| Compound | Space group | Functional | Remark | V/N [A^3/atom] | observed |
|---|---|---|---|---|---|
| palladium iodate (Pd(IO3)2) | Pbca | revPBE+D3 | - | 14.8 | volume 14.76 Å³/atom (293 K, diffraction) |
| niobium pentabromide (NbBr5) | P-1 | HSEsol | - | 32.7 | volume 30.28 Å³/atom (215 K, diffraction) |
| spinel zinc gallate | - | B3LYP | - | 10.6 | - |
| LiEuPSe4 | Ama2 | vdW-DF3-opt2 | - | 24.7 | - |
| holmium phosphate (HoPO4) | I4_1/amd | r2SCANh | - | 11.7 | volume 11.86 Å³/atom (diffraction) |
| 1T-zirconium disulfide | - | r2SCAN0 | - | 23.9 | - |
| ZrPt | Cmcm | MACE-MPA-0 (a learned potential that was trained on PBE), at its own relaxed structure and not DFT's | - | 19.4 | ZrPt (Pm-3m): volume 18.13 Å³/atom (diffraction) |
| Cs2ZnGe3S8 | P2_1/c | RPBE | it relaxed far from the starting structure | 34.4 | volume 27.55 Å³/atom (293 K, diffraction) |